DFT results

| crystal | symmetry | system | theory | result | experiment |
|---|---|---|---|---|---|
| BN | No. 42 | - | LDA | calculated smallest direct gap 4.391 eV | BN (hexagonal layered, P63/mmc): smallest direct gap = 6.36 eV (film, 300 K, photocurrent excitation spectroscopy) |
| α-quartz GeO2 | - | - | DD-r²SCANH | calculated smallest direct gap 7.551 eV | band gap = 6.6 eV (hexagonal, quartz type) |
| AgPt2IrO6 | No. 146 | - | MN12-SX | calculated smallest direct gap 0.956 eV | - |
| TaLaN2O | No. 69 | (100) biaxial strain, ε = +0.5% | MS-B86bl | calculated smallest direct gap 0.893 eV | unstrained TaLaN2O (alloy, Imma): band gap = 2.0 eV (optical measurement) |
| Sn2TiO4 | P42/mbc | +4.5% biaxial strain in the (001) plane, other dimensions held | r2SCAN | calculated smallest direct gap 1.551 eV | Sn2TiO4 (P42/mbc): optical gap = 1.5 eV (roughly, the onset of the photovoltage, at an unstated temperature, by surface photovoltage spectroscopy, on a powder) |
| PbSi4O9 | P-6c2 | - | M05-2X | calculated smallest direct gap 8.152 eV | - |
| GeI2 | P63mc | - | rev-vdW-DF2 | calculated smallest direct gap 1.910 eV | GeI2 (P-3m1): band gap = 2.59 eV (optical measurement) |
| VF4 | No. 14 | AFM, alternating (001) planes | rev-vdW-DF2 | calculated smallest direct gap 0.768 eV | - |
| Cd2SeS | No. 26 | - | DSH | calculated smallest direct gap 2.091 eV; median energy of the optical transitions 6.558 eV | - |
| SrSbVO5 | P-1 | - | HSE06 | calculated smallest direct gap 3.785 eV | - |
| Hf2Zr2S5Se3 | Pm | - | rev-vdW-DF2 | calculated smallest direct gap 0.438 eV | - |
| NbCsI5Cl | No. 1 | fixed RbNbI5Cl cell | GW (G0W0@r²SCAN) | calculated smallest direct gap 1.691 eV | - |